Calculated properties

1. δ-Pd2Al3 (P-3m1), +2% biaxial strain in the (11-20) plane: r²SCAN (remark: without LO-TO splitting) highest optical phonon frequency at Γ 324 cm⁻¹
2. trigonal BaCa2Mg6Sb6 (P-31m): r²SCAN mean κ_lat (T = 300 K) 3.683 W/(m K), lattice contribution to the thermal conductivity normal to the c axis at room temperature 3.854 W/(m K), κ_L along the c axis at room temperature 3.340 W/(m K), Tr(κ_L)/3 at room temperature with zero isotopic mass variance 3.718 W/(m K)
3. Sr2GeSe4 (Ama2), -1.5% biaxial strain in the (001) plane: GGA-PBEsol calculated bandgap 1.57 eV [measured: unstrained Sr2GeSe4 (Ama2): band gap 2.0 eV (optical)]
4. triclinic Cd4Zn2Se2Te3S (P1): GGA-PBEsol lowest zone-center optical phonon frequency (negative if imaginary) 33.99 cm⁻¹
5. orthorhombic ordered CdS0.6Te0.4 (Imm2): PET-OMat-S (machine-learned potential) lowest zone-center optical phonon frequency (negative if imaginary) 30.67 cm⁻¹, mean κ_lat (T = 300 K) 3.993 W/(m K), Tr(κ_L)/3 at room temperature with zero isotopic mass variance 4.055 W/(m K)
6. ZrHf2SSe5 (P3m1): HSE06 calculated bandgap 1.13 eV
7. hexagonal ordered Ba0.25Ca0.75Se (P63/mmc): GGA-PBEsol V/N 27.4 A^3/atom
8. orthorhombic ordered In0.5Al0.5P0.5As0.5 (Pmm2): revTPSS (remark: doubtful: it includes the strain energy of another functional's geometry) E_form -0.33 eV/atom
9. rutile-type ruthenium oxide: r²SCAN intrinsic resistivity at 300 K 31.9 micro-ohm cm [measured: resistivity 35.2 μΩ cm (295 K)]
10. monoclinic ordered W0.5Mo0.5Si (P21/m): r²SCAN V/N 14.0 A^3/atom
11. orthorhombic BeHF (I212121): GGA-PBEsol V/N 10.5 A^3/atom
12. K2TeO4 (I4/mmm): HSE06 (remark: without LO-TO splitting) highest optical phonon frequency at Γ 745 cm⁻¹
13. hexagonal LaPtCu4 (P-6m2): r²SCAN E_form -0.38 eV/atom
14. rhombohedral magnesium telluride (R3m), ε_biax = +1% in the (0001) plane: PBEsol+D3(BJ) elastic strain energy 1.189 meV/atom, mean in-plane stress σ_∥ (positive = tensile) 0.598 GPa
15. orthorhombic Ca3Mn2O5 (Immm): r²SCAN+rVV10 magnetic moment 0.68 Bohr magnetons per atom
16. Cu3Au-type Mn3Ge, ε_biax = -1% in the (001) plane: HSEsol (remark: doubtful; without LO-TO splitting) highest optical phonon frequency at Γ 235 cm⁻¹